When W6B3C (No. 38) is calculated with HSE06 (remark: without LO-TO splitting), the highest-frequency Γ mode without LO–TO splitting is 599 cm⁻¹.
When Au2Pd2SnSb (No. 160) (same cell size and shape as Au2In2SnSb) is calculated with HSE06, the electronic density of states near the Fermi level (within about 0.2 eV) is 0.389 states/eV per atom.
We ran r²SCAN on TaPt (P4/mmm) (remark: without LO-TO splitting) and found that its highest-frequency Γ mode without LO–TO splitting is 161 cm⁻¹.
We ran TASK on PtAuGa (No. 194) (same cell size and shape as PtNiGa) and found that its theoretical VBM–CBM gap is 0.00 eV.
When Na2PbHgCl6 (No. 146) (+1.5% [1-100] uniaxial strain) is calculated with r²SCAN, the a is 7.091 Å, the c lattice constant is 18.84 Å, the calculated density is 4.092 g/cm³, the average nearest-neighbour interatomic distance is 2.713 Å, the minimum first-shell distance around Pb is 2.829 Å and the longest Pb bond length in the first coordination shell is 2.976 Å.
We ran PET-OMAD-S (machine-learned potential) on VPdNi2Ge2 (No. 99) (pressure: 5 GPa) (remark: without LO-TO splitting) and found that its highest-frequency Γ mode without LO–TO splitting is 312 cm⁻¹.
We ran PBEsol on AlScZr2 (No. 99) and found that its volume is 20.8 Å³/atom.
We ran r²SCAN on Al2Ga2N3P (No. 8) and found that its average distance from Ga to its 4 nearest neighbors is 2.074 Å and its average distance from Al to its 4 nearest neighbors is 2.005 Å.
When MgLa2TiO6 (No. 12) is calculated with r2SCAN+D3(BJ), the static dielectric constant ε_0 is 33.4. Experimentally, La(Mg0.5Ti0.5)O3 (alloy, cubic) has a static permittivity of 26.5.
We ran MACE-MPA-0 (machine-learned potential) on Ba2SnPbO6 (No. 12) and found that its incompressibility is 118 GPa.
When K2AuI (No. 225) is calculated with PBEsol, the electron effective mass m* is 0.40 m₀.
We ran PET-OMat-S (machine-learned potential) on CoAu5 (Cmmm) (remark: not the ground state; doubtful: it relaxed to a cell whose proportions differ from the given one's by over 8%; without LO-TO splitting) and found that its highest-frequency Γ mode without LO–TO splitting is 149 cm⁻¹.
We ran HSE06 on Pd4CuIn3 (No. 123) (same cell size and shape as Pd4CuAl3) and found that its theoretical VBM–CBM gap is 0.00 eV.
When ordered Mg0.5Cd0.5O (No. 59) is calculated with PBEsol, the E_f is -1.89 eV/atom.
When Ni2TaAl3 (No. 65) is calculated with r²SCAN, the E_f is -0.38 eV/atom.
When Rb2MnPbS4 (I-42m) is calculated with TASK (remark: not the ground state), the theoretical VBM–CBM gap is 1.67 eV.
We ran PBEsol on Hf4GaSi (No. 97) and found that its E_f is -0.62 eV/atom.
We ran SevenNet-l3i5 (machine-learned potential) on Ti3C2N (No. 164) (+0.8% [1-100] uniaxial strain) and found that its volume is 10.1 Å³/atom.
We ran PBEsol on VPd5Zn (No. 123) and found that its lowest Γ-point phonon frequency excluding acoustic modes (imaginary reported as negative) is 106.3 cm⁻¹.
When stannite-type Cu2HgSnS4 (-2% [110] uniaxial strain) is calculated with vdW-DF, the energy relative to the unstrained structure is 1.747 meV/atom and the axial stress under uniaxial loading (tensile positive) is -1.178 GPa.
When ScGa2AlO6 (No. 12) is calculated with MACE-MPA-0+D3(BJ) (machine-learned potential), the lowest Γ-point phonon frequency excluding acoustic modes (imaginary reported as negative) is -78.82 cm⁻¹.
We ran r²SCAN on SrAlF6 (No. 225) ((001) plane strained biaxially by +2.4%) (remark: without LO-TO splitting) and found that its highest-frequency Γ mode without LO–TO splitting is 608 cm⁻¹.
We ran EAM (force field) on PdPt5Ag2 (No. 71) (remark: without LO-TO splitting) and found that its highest-frequency Γ mode without LO–TO splitting is 219 cm⁻¹.
When Heusler MnPd2Ge is calculated with MACE-MPA-0 (machine-learned potential) (remark: without LO-TO splitting), the highest-frequency Γ mode without LO–TO splitting is 182 cm⁻¹.
We ran PBEsol on InSbS3 (Pnma) and found that its average electronic part of the relative permittivity is 10.35 and its polarization-averaged long-wavelength refractive index is 3.218.
When Hf3NbN4 (No. 25) is calculated with SevenNet-0 (machine-learned potential), the incompressibility is 275 GPa.
When CrSiTe3 (R-3) (+1.6% uniaxial strain along [1-100]) is calculated with PET-OMat-S+D3(BJ) (machine-learned potential), the lowest Γ-point phonon frequency excluding acoustic modes (imaginary reported as negative) is 80.97 cm⁻¹.
When La3ScO (No. 221) is calculated with mBEEF, the volume is 26.5 Å³/atom.
We ran LDA on hcp Ag (P63/mmc) (remark: without LO-TO splitting) and found that its highest-frequency Γ mode without LO–TO splitting is 182 cm⁻¹.
We ran HSE06 on La2Lu2S4TeSe (No. 5) and found that its volume is 30.9 Å³/atom.
When Mg4PdAl (No. 97) is calculated with BEEF-vdW, the E_f is -0.29 eV/atom.
When cubic CeO2 ((110) plane strained biaxially by -4.5%) is calculated with r2SCAN0+SOC, the theoretical E_g^dir is 4.799 eV. Measurements on unstrained CeO2 (cubic fluorite, Fm-3m) find a smallest direct gap of 3.27 eV (powder, UV-vis absorption).